When InAl$_{4}$AsSb$_{4}$ [R3m, rhombohedral] is calculated with DFT (PBEsol), the computed gap between filled and empty levels is 0.000 eV.
We ran r2SCAN meta-GGA on an Ag substitutional on Au (AgAu) in CuPd$_{6}$AuSn$_{4}$ [P-3m1, trigonal] (on 1 of 4 sublattice sites) and found that its density of states within about 0.4 eV of the Fermi level is 0.334 states/eV per atom.
We ran mBEEF on a S substitutional on C (S$_{\mathrm{C}}$) in V$_{4}$ZnGeC$_{2}$ [P-6m2, hexagonal] (on 1 of 8 sublattice sites) and found that its density of states within about 0.4 eV of the Fermi level is 0.644 states/eV per atom.
When an atomically thin sheet of HfZrS$_{2}$Se$_{2}$ [Cm, monoclinic] (1L nanosheet) is calculated with vdW-DF3-opt2, the electron affinity is 5.27 eV.
We ran HSE06 hybrid DFT on an atomically thin sheet of LiSO$_{3}$F [C2/m, monoclinic] (1L nanosheet) and found that its electron affinity is 1.36 eV.
When a S substitutional on N (SN) (site 2 of 2) in Ga$_{6}$N$_{2}$PAs$_{3}$ [P1, triclinic] (on 1 of 4 sublattice sites) is calculated with DFT (PBEsol), the substitution energy is -0.91 eV.
When HfFeP(100) surface [Pnma, orthorhombic] (9.3 Å slab) is calculated with HSE06 hybrid DFT, the density of states within about 0.2 eV of the Fermi level is 0.367 states/eV per atom.
When Mg$_{2}$FeO$_{4}$ [I4$_{1}$/amd, tetragonal] is calculated with r2SCAN-L, the density of states within about 0.4 eV of the Fermi level is 0.398 states/eV per atom, the spin polarisation near the Fermi level is 100 % and the largest spin moment on one atom is 3.220 μB.
We ran r2SCAN+rVV10 on double perovskite Ca$_{2}$FeOsO$_{6}$ (remark: doubtful: the moment doesn't fit the electron count, so bands are partly filled on this k-mesh) and found that its largest spin moment on one atom is 4.024 μB.
We ran DFT (PBEsol) on Ho$_{2}$CF$_{2}$(11-20) surface [P-3m1, trigonal] (7.2 Å slab) and found that its surface energy is 1.24 J/m2.
We ran r2SCAN+D3(BJ)-ATM on a sheet of ZrSn3Se8 [P2/m] (2 layers) and found that its electron affinity is 5.87 eV.
When Se substituting for Br in YClBr2 [C2/m] (1 in 16) is calculated with SevenNet-l3i5 (machine-learned potential) (remark: doubtful: it includes the strain energy of another functional's geometry), the substitution energy is 2.20 eV.
When a neutral missing Si atom (VSi) in K$_{2}$Mg$_{2}$Si$_{2}$O$_{7}$ [P-31m, trigonal] (supercell size: 39 atoms, reference: pure elements) is calculated with DFT (PBEsol), the formation energy is 14.69 eV.
We ran HISS on Ca$_{2}$ScOsO$_{6}$(010) surface [P2$_{1}$/c, monoclinic] (5.6 Å slab) (remark: not the ground state) and found that its electron affinity is 2.92 eV.
When an Ag substitutional on Mg (AgMg) in MgScZnIn [F-43m, cubic] (on 1 of 8 sublattice sites) is calculated with r2SCAN meta-GGA, the substitution energy is 0.18 eV.
We ran DFT (PBEsol) on HfNbCSn(10-10) surface [P6$_{3}$mc, hexagonal] (8.4 Å slab) and found that its density of states within about 0.2 eV of the Fermi level is 0.716 states/eV per atom.
When a Bi substitutional on Sb (BiSb) in Y$_{2}$Pt$_{9}$Sb [P4/mmm, tetragonal] (on 1 of 4 sublattice sites) is calculated with r2SCAN meta-GGA, the lattice constant a is 4.087 Å, the lattice constant c is 12.26 Å, the mean distance from the doped site to its 12 nearest neighbours is 2.911 Å and the change in volume per atom is 0.508 %.
We ran optPBE-vdW on CsAgBr2Cl [I4/mmm] and found that its computed widest gap near the Fermi level is 1.933 eV and its computed gap between filled and empty levels is 0.000 eV.
When ordered Ba$_{0.5}$Ca$_{0.5}$Au(110) surface [Fm-3m, cubic] (5.3 Å slab) is calculated with MS0, the computed band gap is 0.00 eV.
When a neutral missing Ac atom (VAc) in Na$_{2}$AcYS$_{4}$ [P2/m, monoclinic] (supercell size: 32 atoms, reference: pure elements) is calculated with DFT (PBEsol), the formation energy is 9.55 eV.
We ran DFT-LDA on neutral antisite S on the Mo sublattice (SMo) in a sheet of ordered W$_{0.5}$Mo$_{0.5}$S$_{2}$ (supercell size: 24 atoms, reference: pure elements) (remark: doubtful: it includes the strain energy of another functional's geometry) and found that its formation energy is 5.86 eV.
We ran r2SCAN+SOC on Y$_{3}$Ag$_{3}$Ga$_{8}$ [C2/m, monoclinic] and found that its density of states within about 0.4 eV of the Fermi level is 0.266 states/eV per atom.
When neutral antisite Se on the Hf sublattice (SeHf) (next to 2 S and 4 Se) in a sheet of HfSSe (periodic cell with 36 atoms) is calculated with HISS+SOC, the ionization potential is 6.86 eV.
When Na$_{3}$Sr$_{3}$La$_{3}$O$_{2}$F$_{16}$ [P1, triclinic] (long dopant–dopant distance) is calculated with PBEsol+D3(BJ), the net spin moment of the cell is 2 μB and the largest spin moment on one atom is 0.709 μB.
We ran r2SCAN meta-GGA on neutral antisite Ga on the Al sublattice (GaAl) (next to 4 N) in Ga$_{4}$Al$_{2}$N$_{5}$P [Cm, monoclinic] (supercell size: 36 atoms, reference: pure elements) and found that its formation energy is 1.73 eV.
We ran PET-OMat-S (machine-learned potential) on Y$_{2}$Au$_{2}$Pb(100) surface [P4$_{2}$/mnm, tetragonal] (4.0 Å slab) and found that its surface energy is 0.95 J/m2.
We ran r2SCAN meta-GGA on the (100) surface of Cd2Zn3Se5 [I-4m2] (6.1 Å film) and found that its surface energy is 0.42 J/m2.
When Te substituting for S in Nb5S4 [I4/m] (1 in 12) is calculated with r2SCAN+SOC, the density of states within about 0.4 eV of the Fermi level is 0.484 states/eV per atom.
When a neutral missing Co atom (VCo) in ZrTaCo$_{4}$ [F-43m, cubic] (supercell size: 24 atoms, reference: pure elements) is calculated with DFT (PBEsol), the formation energy is 2.46 eV.
When KPbP [P6$_{3}$mc, hexagonal] is calculated with HSE06 hybrid DFT, the computed widest gap near the Fermi level is 0.883 eV and the computed gap between filled and empty levels is 0.883 eV.
When GeF$_{2}$ [P2$_{1}$2$_{1}$2$_{1}$, orthorhombic] is calculated with r2SCAN+rVV10 (remark: doubtful), the lattice constant a is 4.457 Å and the lattice constant c is 8.020 Å. When it is measured, a = 4.682, b = 5.158, c = 8.312 Å (diffraction, on the paper's own axes).
When neutral antisite Ta on the Ti sublattice (TaTi) in TiTaO$_{4}$ [P2$_{1}$/c, monoclinic] (supercell size: 36 atoms, reference: pure elements) is calculated with r2SCAN meta-GGA, the formation energy is 1.89 eV.